We ran PBEsol on trigonal KScMnCl6 [P312, #149] and found that its highest spin magnetic moment among all atomic sites is 4.431 Bohr magnetons. We ran r²SCAN on rhombohedral NaOsF6 [R-3, #148] and found that its highest spin magnetic moment among all atomic sites is 1.672 Bohr magnetons. When rhombohedral MnS2 [R-3m, #166] (+3.6% equibiaxial strain in (0001)) is calculated with HSE06, the highest spin magnetic moment among all atomic sites is 3.547 Bohr magnetons. When unstrained MnS2 (pyrite, Pa-3) is measured, the ordered moment is 5 μB (for Mn). When rhombohedral GeCrTe3 [R-3, #148] is calculated with r²SCAN, the highest spin magnetic moment among all atomic sites is 3.318 Bohr magnetons. Measurements on GeCrTe3 (R-3) find an ordered moment of 3 μB (layered van der Waals crystal, ferromagnetic, single crystal, for Cr, 10 K, magnetization). We ran r2SCAN+rVV10 on rhombohedral Na3MnH6 [R-3, #148] (-3.6% equibiaxial strain in (11-20)) and found that its highest spin magnetic moment among all atomic sites is 1.658 Bohr magnetons, its strain energy E_s is 6.706 meV/atom and its ⟨σ_∥⟩ (tension positive) is -3.068 GPa. When monoclinic C2CuN2S2 [P21/c, #14] is calculated with rVV10, the highest spin magnetic moment among all atomic sites is 0.431 Bohr magnetons. Measurements on C2CuN2S2 (P-1) find an ordered moment of 0.3 μB (for Cu, at 1.4 K, by neutron diffraction, on a powder). When trigonal SrRuTeO6 [P312, #149] (external pressure of 5 GPa) is calculated with PBEsol, the highest spin magnetic moment among all atomic sites is 1.219 Bohr magnetons. When monoclinic Zn2VO4 [C2/m, #12] is calculated with rMS-RPBEl, the highest spin magnetic moment among all atomic sites is 1.029 Bohr magnetons.